Simulation summary

Er2RuAu3Sn2 [P-4m2] by r2SCAN => V/N 21 Å^3/atom
AuSb [Fm-3m] by BEEF-vdW => V/N 25 Å^3/atom
La2TiN2TeS [I4mm] by r2SCAN => V/N 20 Å^3/atom
BaSrSi [F-43m] by r2SCAN => V/N 40 Å^3/atom
ScGa2F9 [P-3m1] by PET-MAD-S 1.6 (machine-learned potential) => V/N 14 Å^3/atom
ordered Zr0.5Ti0.5GeTe [P4mm] by PET-MAD-S 1.6 (machine-learned potential) => V/N 21 Å^3/atom
Mg5Sb [Cmmm] by r²SCAN+D3(BJ) => V/N 22 Å^3/atom
PdCuZnAl [P4mm] by PBEsol => V/N 13 Å^3/atom
Sc6Cd5Si [Cmmm] by PBEsol => V/N 20 Å^3/atom
ordered Ba0.25Sr0.75Se0.25Te0.75 [Amm2] by r2SCAN => V/N 38 Å^3/atom
ordered BaZr0.5Ti0.5O3 [Fm-3m] by PBEsol => V/N 14 Å^3/atom
Y3NiIn5 [P-62m] by r2SCAN => V/N 23 Å^3/atom
LaAgGa2Al [I-4m2] by optPBE-vdW => V/N 21 Å^3/atom
CaGaI3 [C2/m] by r2SCAN => V/N 42 Å^3/atom
AgNi3PdSn [R3m] by GAM => V/N 15 Å^3/atom
Pd2PtSn2 [Cmc2_1] by r2SCAN => V/N 18 Å^3/atom
CsBeF3 [P212121] by SevenNet-0 (machine-learned potential) => V/N 20 Å^3/atom; vs lab value: CsBeF3 (Pnma): volume 18.54 Å³/atom (diffraction)
Y2CoNi3Si3Ge [P-4m2] by PBEsol => V/N 15 Å^3/atom
CoZn8 [P-62m] by r2SCAN => V/N 14 Å^3/atom
Au3In5Sb [Imm2] by r2SCAN => V/N 24 Å^3/atom
Sr2CdAs2 [Cmc2_1] by r2SCAN => V/N 29 Å^3/atom; vs lab value: volume 28.52 Å³/atom (150 K, diffraction)
ScTi2Zn6 [P6/mmm] by r²SCAN+rVV10 => V/N 15 Å^3/atom
Na2LaRuO6 [I4/mmm] by N12 => V/N 15 Å^3/atom
NbMoSi [Pnma] by r2SCAN => V/N 15 Å^3/atom
Ge2SnCl7F [Cm] by vdW-DF-cx => V/N 24 Å^3/atom
HgZnSe2 [Pmn21] by PBEsol+D3(BJ) => V/N 25 Å^3/atom
FeGe [Pm-3m] by rMS-RPBEl => V/N 12 Å^3/atom; vs lab value: FeGe (P213): volume 12.89 Å³/atom (diffraction)
Sc3GaN4 [C2/c] by r2SCAN => V/N 11 Å^3/atom
RbCdSbBr5Cl [P1] by optPBE-vdW (remark: doubtful: it relaxed to a cell whose proportions differ from the given one's by over 8%) => V/N 36 Å^3/atom
Ti4TlIn3Sn4 [Cm] by PBEsol => V/N 20 Å^3/atom
Zr3Ru2Si4 [C2/m] by PBEsol => V/N 16 Å^3/atom
ZrSnS3Te [Cm] by rev-vdW-DF2 => V/N 25 Å^3/atom